Q: What does GGA-PBE give for VO2 (No. 14)?
A: The D_calc is 4.899 g/cm^3, the mean NN distance is 1.936 Å, the a is 4.786 Å, the lattice parameter b is 4.825 Å, the c is 4.971 Å and the lattice angle β of the conventional cell is 101.5 degrees.
Measurements on it find a density of 4.65 g/cm³ (specific gravity) and a = 5.764, b = 4.539, c = 5.393 Å (monoclinic M1 (low-temperature insulating), 300 K, on the paper's own axes).

Task: estimate the GGA-PBEsol result for LaRu3GeSi (No. 191).
Answer: D_calc 8.985 g/cm^3, mean NN distance 2.559 Å, a 5.610 Å and c 7.362 Å